Calculated properties

MgLa$_3$O in Pm$\bar{3}$m, #221 by PBEsol+SOC (remark: doubtful) => density of states within about 0.2 eV of the Fermi level 0.734 states/eV per atom
SrMg$_2$S$_3$ in P$\bar{3}$m1, #164 by r2SCAN => density 3.119 g/cm³, mean distance to the nearest neighbour 2.697 Å, lattice constant a 3.871 Å, lattice constant c 9.536 Å, mean distance from the Sr site to its 6 nearest neighbours 2.924 Å
Na2AgBi in Cmcm by PBEsol => volume 26.7 Å³ per atom
ordered In$_{0.4}$Ga$_{0.4}$Al$_{0.2}$Sb in I$\bar{4}$m2, #119 by HSE06 => calculated band gap 0.73 eV
rutile VO2 in P42/mnm, at 2.5 GPa by r²SCAN+SOC => net moment 0.33 μB per atom
B19 VPt in Pmma by PBEsol => transverse speed of sound in a polycrystal 2.988 km/s, elastic Debye temperature 414.2 K
InGa3P3As in P3m1 by HSE06 => lowest optical phonon at the zone centre (negative if imaginary) 54.24 cm⁻¹
KIrS$_2$ in P$\bar{3}$m1, #164 by PBEsol => mean electron mass 0.43 electron masses
silicon carbide in I2$_1$2$_1$2$_1$, #24 by GFN1-xTB (tight binding) => volume 11.6 Å³ per atom [experiment: SiC (24-layer polytype, R3m): volume 10.37 Å³/atom (diffraction)]
LaRuSn$_3$ in I4mm, #107 by revTPSS => calculated band gap 0.00 eV [experiment: LaRuSn3 (Pr3Rh4Sn13 type, Pm-3n): band gap 0 eV (a metal, no gap)]
CaLaAsTe in R3m, #160 by r2SCAN => hole mass (harmonic mean over directions) 0.579 m_e
Ni$_5$GeGa in P4/mmm, #123 by HSE06 => lowest optical phonon at the zone centre (negative if imaginary) 127.2 cm⁻¹